Computed values

Crystal & Space group & Case & lab value & Theory & Result \\
\hline
tetragonal AgInI4 (silver indium iodide) & No. 82 & - & - & HSE & lattice parameter a 6.765 Å; lattice constant c 12.19 Å; mass per unit volume 4.347 g/cc; mean nearest-neighbour distance 2.762 Å \\
monoclinic NbW4Mo intermetallic & No. 12 & +3% uniaxial deformation along [010] & - & r²SCAN & lattice parameter a 9.443 Å; length of lattice vector b 4.644 Å; lattice constant c 5.450 Å; mass per unit volume 15.65 g/cc; mean nearest-neighbour distance 2.720 Å; shortest Nb–neighbor distance in the first coordination shell 2.725 Å \\
rhombohedral Pb3CdSnS5 (lead cadmium tin sulfide) & No. 160 & +1% uniaxial deformation along [0001] & - & HSE & lattice parameter a 4.110 Å; lattice constant c 51.03 Å; mass per unit volume 6.758 g/cc; mean nearest-neighbour distance 2.891 Å; shortest Sn–neighbor distance in the first coordination shell 2.896 Å; longest Sn bond length in the first coordination shell 2.917 Å \\
rhombohedral Ba2SrW2O9 (barium strontium tungsten oxide) & No. 166 & - & - & r²SCAN & lattice parameter a 5.663 Å; lattice constant c 20.92 Å; mass per unit volume 7.494 g/cc; mean nearest-neighbour distance 2.081 Å; shortest Ba–neighbor distance in the first coordination shell 2.828 Å; longest Ba bond length in the first coordination shell 3.028 Å \\
monoclinic Na2LaBiS4 (sodium lanthanum bismuth sulfide) & No. 10 & +0.5% uniaxial deformation along [100] & - & r²SCAN & lattice parameter a 7.129 Å; length of lattice vector b 4.135 Å; lattice constant c 7.149 Å; mass per unit volume 4.370 g/cc; mean nearest-neighbour distance 2.880 Å; shortest La–neighbor distance in the first coordination shell 2.883 Å \\
C49 HfGe2 & - & ε_biax = +1.5% in the (001) plane & HfGe2 (Cmcm): a = 3.793 Å (polycrystal, powder X-ray diffraction, on the paper's own axes) & r²SCAN & lattice parameter a 3.841 Å; length of lattice vector b 15.26 Å; lattice constant c 3.716 Å; mass per unit volume 9.876 g/cc; mean nearest-neighbour distance 2.677 Å; shortest Hf–neighbor distance in the first coordination shell 2.771 Å \\
monoclinic In4As2NP & No. 8 & external pressure of 1 GPa & - & r²SCAN & lattice parameter a 15.00 Å; length of lattice vector b 4.071 Å; lattice constant c 7.031 Å; mass per unit volume 5.707 g/cc; mean nearest-neighbour distance 2.383 Å; shortest In–neighbor distance in the first coordination shell 2.220 Å \\
Li2NiO2 & Immm & - & a = 2.779, b = 3.743, c = 9.026 Å (diffraction, on the paper's own axes) & r²SCAN & lattice parameter a 2.763 Å; length of lattice vector b 3.765 Å; lattice constant c 8.846 Å; mass per unit volume 3.774 g/cc; mean nearest-neighbour distance 1.900 Å \\
monoclinic Ba2AgAuSb2 (barium silver gold antimonide) & No. 7 & - & - & r²SCAN & lattice parameter a 6.759 Å; length of lattice vector b 6.762 Å; lattice constant c 8.978 Å; mass per unit volume 7.187 g/cc; mean nearest-neighbour distance 3.050 Å; conventional unit cell angle β 112.1 deg \\
monoclinic HgAlSeBr & No. 8 & - & - & GGA-PBEsol & lattice parameter a 6.512 Å; length of lattice vector b 3.760 Å; lattice constant c 10.18 Å; mass per unit volume 5.243 g/cc; mean nearest-neighbour distance 2.615 Å; conventional unit cell angle β 100.8 deg \\
tetragonal Ti3Cu4 intermetallic & No. 139 & ε_biax = +1% in the (001) plane & unstrained Ti3Cu4 (tetragonal, I4/mmm): a = 3.13, c = 19.94 Å & r²SCAN & lattice parameter a 3.146 Å; lattice constant c 19.59 Å; mass per unit volume 6.816 g/cc; mean nearest-neighbour distance 2.588 Å; shortest Ti–neighbor distance in the first coordination shell 2.616 Å; longest Ti bond length in the first coordination shell 3.146 Å \\
tetragonal Ta2Si (tantalum silicide) & No. 140 & ε_biax = -1.5% in the (001) plane & unstrained Ta2Si (Al2Cu type, tetragonal, I4/mcm): a = 6.157, c = 5.039 Å; unstrained Ta2Si (C16, I4/mcm): density = 13.5 g/cm³ (calculated from lattice constants) & r²SCAN & lattice parameter a 6.079 Å; lattice constant c 5.123 Å; mass per unit volume 13.68 g/cc; mean nearest-neighbour distance 2.594 Å; shortest Ta–neighbor distance in the first coordination shell 2.610 Å; longest Ta bond length in the first coordination shell 3.242 Å \\